First-principles data

When Hf3ZrO8 (P1) is calculated with GGA-PBEsol (remark: doubtful: it includes the strain energy of another functional's geometry), the ΔEf is -3.54 eV atom⁻¹. When InGaMgO4 (R3m) is calculated with revPBE (remark: doubtful: it includes the strain energy of another functional's geometry), the ΔEf is -1.85 eV atom⁻¹. We ran GGA-PBEsol on GeO8Sn2Zr (I-4, tetragonal) (remark: doubtful: it includes the strain energy of another functional's geometry) and found that its ΔEf is -2.11 eV atom⁻¹. When rutile NbO2 (P42/mnm) is calculated with revPBE (remark: doubtful: it includes the strain energy of another functional's geometry), the ΔEf is -2.36 eV atom⁻¹. As measured, NbO2 (P42/mnm) has a formation enthalpy of -797 kJ/mol, or -2.75 eV/atom (rutile type). We ran GGA-PBEsol on Al3AsSb2 (I-4m2, tetragonal) and found that its ΔEf is -0.20 eV atom⁻¹. We ran LDA on orthorhombic perovskite magnesium titanate and found that its ΔEf is -3.30 eV atom⁻¹. Experiment gives MgTiO3 (R-3) a formation enthalpy of -1570 kJ/mol (298 K, Kubaschewski's thermochemical tables). When HfS8Zr3 (I-42m, tetragonal) is calculated with GGA-PBEsol (remark: doubtful: it includes the strain energy of another functional's geometry), the ΔEf is -1.57 eV atom⁻¹. We ran MACE-MPA-0+D3(BJ) (machine-learned potential) on O4SiSn (I41md, tetragonal) and found that its ΔEf is -2.29 eV atom⁻¹. When CaO5PbSTi2 (Amm2, orthorhombic) is calculated with SevenNet-l3i5 (machine-learned potential), the ΔEf is -2.47 eV atom⁻¹. When NaCl-type copper(I) chloride is calculated with GGA-PBEsol, the ΔEf is -0.20 eV atom⁻¹. Experimentally, CuCl (zincblende, F-43m) has a formation enthalpy of -134.7 kJ/mol (298 K). We ran GGA-PBEsol on CdIn2SnO6 (P-6m2) and found that its ΔEf is -1.34 eV atom⁻¹. When As2In5P3 (R3m, rhombohedral) is calculated with r2SCAN+D3(BJ), the ΔEf is -0.36 eV atom⁻¹. When S8TaW3 (Pmm2, orthorhombic) is calculated with PBE+D3(BJ), the ΔEf is -0.99 eV atom⁻¹. We ran PET-OMat-S (machine-learned potential) on CuPtSn2 (P-3m1, trigonal) and found that its ΔEf is -0.32 eV atom⁻¹. We ran PET-OMat-S (machine-learned potential) on Pt3Se8Ta (P2/m, monoclinic) (remark: doubtful: it includes the strain energy of another functional's geometry) and found that its ΔEf is -0.42 eV atom⁻¹. When KNa2AsO4 (I-42m) is calculated with SevenNet-l3i5 (machine-learned potential), the ΔEf is -1.73 eV atom⁻¹. We ran PBE+D4 on Al2Ga3P5 (R3m, rhombohedral) (remark: doubtful: it includes the strain energy of another functional's geometry) and found that its ΔEf is -0.50 eV atom⁻¹. We ran LDA on a two-dimensional structure of Ga3SSeTe and found that its ΔEf is -0.47 eV atom⁻¹. We ran GGA-PBEsol on cubic perovskite rubidium magnesium fluoride (Pm-3m, cubic) and found that its ΔEf is -3.26 eV atom⁻¹. We ran LDA on Al2GaN2Sb (P3m1, trigonal) and found that its ΔEf is -0.64 eV atom⁻¹. We ran LDA on CoMnPd (P3m1, trigonal) (remark: doubtful: it includes the strain energy of another functional's geometry) and found that its ΔEf is 0.38 eV atom⁻¹. We ran MACE-MPA-0 (machine-learned potential) on Hf3O6Sr (P4/mmm, tetragonal) and found that its ΔEf is -2.90 eV atom⁻¹. When Fe4HfTa (P63mc, hexagonal) is calculated with PET-OMat-S (machine-learned potential), the ΔEf is -0.25 eV atom⁻¹. When CrGa4 (Im-3m) is calculated with MS2, the ΔEf is -0.11 eV atom⁻¹.